Simulation summary

Crystal & Space group & System & Method & Remark & Result & expt. \\
\hline
RhPt2Zn & Cmmm & -4.5% biaxial strain in (001), no Poisson relaxation & HSEsol & - & electronic density of states near the Fermi level (within about 0.2 eV) 0.494 states/eV per atom; average v_F 6.806 10⁵ m/s; ΔE vs. the undeformed cell 120.2 meV per atom; average in-plane stress (tensile positive) -35.25 GPa & - \\
Co3PtGeSi3 & R3 & lattice fixed to that of Co3NiGeSi3 & optB86b-vdW & - & electronic density of states near the Fermi level (within about 0.2 eV) 0.420 states/eV per atom & - \\
Sc2TiN3 & P-3m1 & lattice fixed to that of Sc2HfN3 & DFT-PBEsol & - & electronic density of states near the Fermi level (within about 0.2 eV) 0.250 states/eV per atom; direction-averaged ω_p 4.207 eV; bare in-plane plasma frequency ω_p,ab 4.699 eV; Drude ħω_p (c-axis component) 2.990 eV; directionally averaged resistivity–mean free path product 16.06 10⁻¹⁶ Ω m²; ab-plane ρ × λ 12.98 10⁻¹⁶ Ω m² & - \\
Ti2PdNi3Al2 & P-4m2 & +3% shear strain between [001] and [100] & DFT-r2SCAN & - & electronic density of states near the Fermi level (within about 0.2 eV) 0.752 states/eV per atom; ΔE vs. the undeformed cell 2.448 meV per atom; shearing stress (τ) 2.321 GPa & - \\
L12 Fe3Ge & - & uniaxial strain ε = -3% along [111] & DFT-PBEsol & - & electronic density of states near the Fermi level (within about 0.2 eV) 0.813 states/eV per atom; average v_F 2.233 10⁵ m/s; degree of spin polarisation around E_F -61.11 %; max. atomic spin moment m_s 2.119 Bohr magnetons; ΔE vs. the undeformed cell 10.06 meV per atom; axial stress under uniaxial loading (tensile positive) -9.379 GPa & unstrained Fe3Ge (Pm-3m): ordered moment 2.2 μB (for Fe, magnetization and Mossbauer spectroscopy) \\
CaPdPtGa2 & I-4m2 & lattice fixed to that of CaPdCuGa2 & DFT (LDA) & doubtful: it relaxed to a cell whose proportions differ from the given one's by over 8% & electronic density of states near the Fermi level (within about 0.2 eV) 0.447 states/eV per atom & - \\
black P & - & [100]–[001] shear strain: +3% & DFT (LDA) & - & electronic density of states near the Fermi level (within about 0.2 eV) 0.054 states/eV per atom; ΔE vs. the undeformed cell 4.030 meV per atom; shearing stress (τ) 2.411 GPa & - \\
Co5Ni & P4/mmm & lattice fixed to that of Rh5Ni & PBEsol+SOC & - & electronic density of states near the Fermi level (within about 0.2 eV) 1.407 states/eV per atom; max. atomic spin moment m_s 1.838 Bohr magnetons; maximum absolute local orbital moment 0.109 Bohr magnetons & - \\